[r2SCAN's gap plus its shift to 300 K, by r2SCAN's harmonic phonons, and in part a learned potential's expansion of a structure that it relaxed and DFT didn't] LiInS2 (lithium indium sulfide) (Pna2_1), geometry optimized with r2SCAN: theoretical bandgap = 2.39 eV; vs experimental value: band gap 3.56 eV (295 K, optical transmittance)
[r2SCAN0] skutterudite Fe4CeP12: E_form = -0.37 eV/atom
[PBE+D3] Ti3SiC2 (P63/mmc): aggregate shear modulus = 153 GPa, aggregate Young's modulus = 365 GPa, isotropic transverse contraction ratio = 0.195, C11 = 388 GPa, C12 = 93.5 GPa, C13 = 112 GPa; vs experimental value: shear modulus 142 GPa (polycrystal), Young's modulus 343 GPa (300 K, resonant ultrasound spectroscopy), Poisson's ratio 0.2
[HSE06, corrected for spin-orbit coupling] C15 HfZn2 (Fd-3m): E_form = -0.23 eV/atom
[r2SCAN+rVV10] Al5Co2 (P6_3/mmc): net spin moment = 0.00 μB/atom
[revPBE] V4Ba3O13 (C2/c) (remark: it relaxed far from the starting structure): E_form = -2.65 eV/atom
[HSEsol] monoclinic cupric fluoride: theoretical Eg (direct) = 4.73 eV
[r2SCAN+D4] orthorhombic perovskite calcium zirconium oxide: C33 = 271 GPa, C44 = 85.2 GPa, C66 = 97.3 GPa
[PBE0] W (Im-3m): unit cell dimension a = 3.165 Å; vs experimental value: a = 3.165 Å (cubic, 293 K, asymmetric X-ray film method)
[an optimally tuned hybrid with spin-orbit coupling] LiGaO2 (Pna21), on the r2SCAN structure: theoretical Eg (direct) = 6.43 eV; vs experimental value: band gap 5.2 eV
[optB86b-vdW] Cs2Sb (Pnma): E_form = -0.52 eV/atom
[hybrid DFT (HSE06)] CuDyGe (P6_3mc): volume per atom = 18.9 Å³/atom
[SCAN] antifluorite magnesium silicide: E_form = -0.19 eV/atom; vs experimental value: formation enthalpy -67 kJ/mol
[RPBE] pyrochlore yttrium dititanate: unit cell dimension a = 10.239 Å; vs experimental value: a = 10.09 Å (pyrochlore, X-ray diffraction)
[r2SCAN0] Co3Lu (R-3m): net spin moment = 1.14 μB/atom
[B3LYP] wurtzite zinc(II) oxide: aggregate shear modulus = 49.9 GPa, aggregate Young's modulus = 133 GPa, isotropic transverse contraction ratio = 0.338, C11 = 208 GPa, C12 = 111 GPa, C13 = 93.3 GPa; vs experimental value: shear modulus 45.6 GPa (ceramic, pore-free), Young's modulus 119 GPa (ceramic, 298 K, 0.5% porosity), Poisson's ratio 0.358 (single crystal), C11 209.7 GPa (zincite, single crystal, 298 K), C12 121.1 GPa (single crystal, 300 K), C13 105.1 GPa (single crystal, 300 K)
[MACE-MPA-0 (a learned potential that was trained on PBE), at its own relaxed structure and not DFT's] SeO2 (P42/mbc): volume per atom = 16.0 Å³/atom; vs experimental value: volume 14.75 Å³/atom (286 K, diffraction)
[DFT (LDA)] In4(P2S6)3 (P21/c): volume per atom = 21.1 Å³/atom; vs experimental value: volume 22.39 Å³/atom (diffraction)
[rVV10] Heusler GaMnRu2: unit cell dimension a = 6.025 Å; vs experimental value: a = 5.992 Å (L21, 298 K)
[r2SCAN, Reuss's bound at 300 K] cubic sodium chlorate: K0 = 25 GPa; vs experimental value: bulk modulus 25.89 GPa (cubic, 298 K, adiabatic, from single-crystal constants, resonance)
[hybrid DFT (HSE06)] seligmannite CuPbAsS3, geometry optimized with r2SCAN: theoretical Eg (direct) = 1.72 eV; vs experimental value: band gap 1.33 eV (295 K)
[RPA] Heusler GaHfPd2, geometry optimized with r2SCAN: E_form = -0.76 eV/atom
[DFT (LDA)] pyrite-type RuS2 (Pa-3): volume per atom = 14.2 Å³/atom; vs experimental value: volume 14.72 Å³/atom (diffraction)
[B3LYP] dolomite CaMg(CO3)2 (R-3): static k value = 7.4; vs experimental value: static permittivity 8 (dolomite)